DFT results

When a hafnium substitutional on titanium (HfTi) (8-fold site) in Ti$_{5}$Ge$_{3}$ (space group P6$_{3}$/mcm) (1 in 20) is calculated with PET-OMat-S (machine-learned potential), the substitutional energy is 0.54 eV.

When AlIn$_{2}$Ga$_{2}$P$_{5}$ (space group I$\bar{4}$m2) is calculated with r2SCAN+rVV10, the m$_{e}$* is 0.38 m_e.

We ran r2SCAN on a neutral niobium-on-tungsten antisite defect (NbW) in NbWSe$_{4}$ (space group P$\bar{6}$m2) (24-atom cell, from the pure elements) (remark: doubtful: it includes the strain energy of another functional's geometry) and found that its energy of formation is -0.97 eV.

When a (101) slab of dizirconium silicide (space group I4/mcm) (6.2 Å film) is calculated with PBEsol, the specific surface energy is 2.19 J m⁻².

When BaSrF$_{4}$ (space group P4/mmm) is calculated with PBEsol, the static dielectric constant is 7.9.

We ran PBEsol on the (100) surface of W3Mo2 (space group C2/m) (13.0 Å film) and found that its electron work function is 4.42 eV.

When Nb2Cr2CN (space group P4mm) is calculated with LDA, the unit cell dimension a is 3.021 angstrom and the cell length c is 7.169 angstrom.

We ran PBEsol+D3(BJ) on an arsenic substitutional on sulfur (AsS) (next to 6 Ca) in BaCa$_{2}$S$_{3}$ (space group P$\bar{3}$m1) (1 in 12) and found that its total magnetization of the cell is 1 μ_B and its largest atomic spin magnetic moment is 0.627 μ_B.

When the (111) surface of Mo (space group Im-3m) (6.4 Å film) is calculated with PBE, the mean nearest-neighbour distance is 2.621 angstrom, the film thickness (nucleus to nucleus) is 5.067 angstrom and the shortest interatomic contact is 2.533 angstrom.

When SnPtSe4 (space group P-3m1) is calculated with PBE+D3(BJ), the unit cell dimension a is 3.812 angstrom and the cell length c is 10.74 angstrom.

We ran r2SCAN+D4 on the (10-10) surface of CsCdBr3 (space group P63/mmc) (19.8 Å film) and found that its ionization potential is 6.08 eV.

Experiment gives V2O5 (Pmmn) an electron affinity of 6.46 eV. We ran HSEsol on a two-dimensional crystal of beta-vanadium pentoxide (space group P2$_{1}$/m) (2 layers) and found that its electron affinity χ is 6.97 eV.

When a neutral arsenic-on-phosphorus antisite defect (AsP) (next to 4 Al) in Al$_{7}$GaP$_{4}$As$_{4}$ (space group Pmm2) (32-atom cell) is calculated with PBE0@PBE, the calculated HOMO-LUMO gap is 2.564 eV.

Measurements on MnBi2Te4 (R-3m) find an ordered moment of 4.04 μB (for Mn, 10 K, neutron powder diffraction). When MnBi$_{2}$Te$_{4}$ (space group R$\bar{3}$m) is calculated with PBE+rVV10L+U, the largest atomic spin magnetic moment is 4.536 μ_B.

When the (111) surface of antifluorite K2PtCl6 (space group Fm-3m) (11.5 Å film) is calculated with HSE06@PBE, the calculated smallest direct gap is 3.354 eV.

We ran r2SCAN on Cd substituting for Ga (site 1 of 2) in InGa2AlO6 (space group Cm) (1 in 6) (remark: doubtful: it includes the strain energy of another functional's geometry) and found that its substitutional energy is 4.69 eV.